## monoclinic ordered Cd0.4Zn0.6S0.4Te0.6 [Cm, no. 8]
r2SCAN results
unit cell dimension a: 7.357 Å
lattice parameter b: 4.253 Å
unit cell dimension c: 17.61 Å
crystallographic density Dx: 5.283 g/cc
average nearest-neighbor distance: 2.549 Å
mean nearest-neighbour (NN) distance of sulfur for a coordination number of 4: 2.524 Å

## trigonal Au3In4Sn2 [P3m1, no. 156], Sb dopant on a Sn site (site 1 of 2), 1 out of 8
r2SCAN results
unit cell dimension a: 4.714 Å
unit cell dimension c: 11.36 Å
average of the 4 shortest interatomic distances from the doping site: 2.880 Å
per-atom volume change ΔV/V0: 0.195 %

## tetragonal magnesium aluminate [I41/amd, no. 141], As dopant on a Mg site, 1 out of 4
r2SCAN results
unit cell dimension a: 5.774 Å
unit cell dimension c: 8.188 Å
average of the 4 shortest interatomic distances from the doping site: 2.123 Å
per-atom volume change ΔV/V0: 3.572 %

## tetragonal MgZr3 [P4/mmm, no. 123], Nb dopant on a Zr site (next to 12 Zr), 1 out of 27
r2SCAN results
unit cell dimension a: 3.147 Å
unit cell dimension c: 9.279 Å
average of the 12 shortest interatomic distances from the doping site: 3.123 Å
per-atom volume change ΔV/V0: -0.605 %

## tetragonal MgBePb2P4 [I-4, no. 82]
r2SCAN results
unit cell dimension a: 5.687 Å
unit cell dimension c: 11.63 Å
crystallographic density Dx: 5.048 g/cc
average nearest-neighbor distance: 2.348 Å
mean nearest-neighbour (NN) distance of lead for a coordination number of 4: 2.625 Å

## chalcopyrite magnesium germanium phosphide, Au dopant on a Mg site, 1 out of 10
r2SCAN results
unit cell dimension a: 5.764 Å
unit cell dimension c: 10.54 Å
average of the 4 shortest interatomic distances from the doping site: 2.450 Å
per-atom volume change ΔV/V0: -0.751 %

## β-silver gallium oxide
r2SCAN results
unit cell dimension a: 5.516 Å
lattice parameter b: 7.161 Å
unit cell dimension c: 5.517 Å
crystallographic density Dx: 6.387 g/cc
average nearest-neighbor distance: 1.958 Å
shortest nearest-neighbor distance: 1.836 Å
expt.: a = 5.562, b = 7.147, c = 5.469 Å (synchrotron powder XRD, on the paper's own axes)

## PdAgZnIn [F-43m]
r2SCAN results
unit cell dimension a: 6.435 Å

## BiGaO3 [Pcca]
r2SCAN results
unit cell dimension a: 5.432 Å
lattice parameter b: 5.141 Å
unit cell dimension c: 9.969 Å
expt.: a = 5.416, b = 5.133, c = 9.937 Å (time-of-flight neutron powder diffraction, on the paper's own axes)

## rhombohedral CaHf4S8 [R-3m, no. 166]
r2SCAN results
unit cell dimension a: 7.224 Å
unit cell dimension c: 19.97 Å

## Sr3LaRuZnO8 [Amm2]
HSE06 results
unit cell dimension a: 5.562 Å
lattice parameter b: 5.549 Å
unit cell dimension c: 12.56 Å
crystallographic density Dx: 5.965 g/cc
average nearest-neighbor distance: 2.106 Å
mean Sr NN distance: 2.454 Å

## Pd7Au6Sn3 [P4/mmm]
r2SCAN results
unit cell dimension a: 4.025 Å
unit cell dimension c: 16.64 Å

## GeBiTe3 [P21/m]
r²SCAN+rVV10 results
unit cell dimension a: 7.209 Å
lattice parameter b: 4.195 Å
unit cell dimension c: 10.42 Å
β angle of the conventional unit cell: 99.25 degrees

## hexagonal Laves phase YOs2, Ca dopant on an Y site, Ca doping level: 25%
r2SCAN results
unit cell dimension a: 5.271 Å
average of the 16 shortest interatomic distances from the doping site: 3.153 Å
per-atom volume change ΔV/V0: -0.246 %

## tetragonal ordered Mg0.4Zn0.6S [I-4m2, no. 119]
HSE06 results
unit cell dimension a: 3.899 Å
unit cell dimension c: 27.67 Å

## SrGeP2 [I-42d], Na substituting for Sr, 1 in 8
r2SCAN results
unit cell dimension a: 6.951 Å
unit cell dimension c: 7.935 Å
average of the 4 shortest interatomic distances from the doping site: 2.984 Å
per-atom volume change ΔV/V0: -1.425 %

## monoclinic Hf4PtS10 [C2/m, no. 12]
r²SCAN+D3(BJ) results
unit cell dimension a: 21.59 Å
lattice parameter b: 3.612 Å
unit cell dimension c: 8.611 Å
crystallographic density Dx: 6.264 g/cc
average nearest-neighbor distance: 2.496 Å
β angle of the conventional unit cell: 103.9 degrees

## Cu2ZnSnS4 [I-42m], Ti substituting for Cu, 1 in 8
r2SCAN results
unit cell dimension a: 5.458 Å
unit cell dimension c: 10.93 Å
average of the 4 shortest interatomic distances from the doping site: 2.400 Å
per-atom volume change ΔV/V0: 2.748 %

## B2 PdIn, Co dopant on a Pd site, 1 out of 16
r2SCAN results
unit cell dimension a: 3.262 Å
average of the 8 shortest interatomic distances from the doping site: 2.805 Å
per-atom volume change ΔV/V0: -0.467 %

## tetragonal CrNbCN [P4/mmm, no. 123]
r2SCAN results
unit cell dimension a: 3.112 Å
unit cell dimension c: 4.244 Å

## Ge3N4 [I41/amd], Nb substituting for Ge (4-fold site), 1 in 12
r2SCAN results
unit cell dimension a: 5.863 Å
unit cell dimension c: 8.314 Å
average of the 4 shortest interatomic distances from the doping site: 1.983 Å
per-atom volume change ΔV/V0: 2.769 %

## tetragonal Cu2ZnAlSe4 [I-42m, no. 121]
r2SCAN results
unit cell dimension a: 5.518 Å
unit cell dimension c: 11.35 Å

## Mg2NiAu4 [I4/mmm]
r2SCAN results
unit cell dimension a: 5.587 Å
unit cell dimension c: 7.760 Å

## rhombohedral SrBi2TiO6 [R3, no. 146]
r2SCAN results
unit cell dimension a: 5.907 Å
unit cell dimension c: 14.80 Å